Al7Ru (space group Cmmm, no. 65) | LDA | mean atomic volume 14.7 Å³/atom
chalcopyrite MgSiN2, under 10 GPa | r2SCAN0 | computed smallest direct gap 6.066 eV [experiment: MgSiN2 (Pna21): smallest direct gap = 6.35 eV (film, optical transmittance)]
AlCuNiZr (space group F-43m, no. 216) | HSE06 | density of electronic states g(E) within roughly 0.2 eV on either side of the Fermi level 0.279 states/eV per atom | Fermi velocity averaged over the Fermi surface 5.142 10⁵ m/s | isotropic shear modulus μ (Hill approximation) 54.71 GPa | Young's modulus E in the Hill approximation 146.1 GPa | elastic stiffness constant C11 205.3 GPa | elastic stiffness constant C12 118.9 GPa
HfPt3Zr4N2 (space group Fmmm) | r2SCAN+SOC | density of electronic states g(E) within roughly 0.2 eV on either side of the Fermi level 0.775 states/eV per atom
Hf2N2S (space group P-3m1, no. 164), under 6 GPa | OFR2 | mean atomic volume 13.5 Å³/atom
HgCd3SSe2Te (space group Cm, no. 8) | Stillinger-Weber (force field) | isotropic shear modulus μ (Hill approximation) 26.59 GPa | Young's modulus E in the Hill approximation 68.23 GPa | ω_max(Γ) of the simulation cell 343.1 cm^-1 | mixing energy relative to Cd4SSe2Te and Hg4SSe2Te in the I-42m structure -0.338 meV atom⁻¹ | polycrystalline Poisson's ratio ν (Hill average) 0.283 | polycrystalline longitudinal sound velocity 3.751 km/s
Al4NP3 (space group Amm2, no. 38) | PET-OMAD-S (machine-learned potential) | lowest ω_opt(Γ) (< 0 if imaginary) 88.17 cm^-1
SnTl2ZnSb4 (space group I-42m, no. 121) | MACE-MPA-0 (machine-learned potential) (remark: without LO-TO splitting) | highest-frequency Γ mode without LO–TO splitting 164 cm^-1
tetradymite (Bi2Te2S) (space group R-3m), +1.12% shear strain between [1-100] and [0001] | rVV10 | lowest ω_opt(Γ) (< 0 if imaginary) 34.79 cm^-1
AlRhW2 (space group I4/mmm, no. 139) | PBEsol | in-plane ρ0 × λ (⊥ c) 7.379 10⁻¹⁶ Ω m² | ρ0λ along c 11.77 10⁻¹⁶ Ω m²
Ru4MoY3 (space group P4/mmm, no. 123) | HSE06 (remark: without LO-TO splitting) | highest-frequency Γ mode without LO–TO splitting 251 cm^-1
In2TeSe (space group Cm) | optB88-vdW (remark: doubtful: it relaxed to a cell whose proportions differ from the given one's by over 8%) | mean atomic volume 31.3 Å³/atom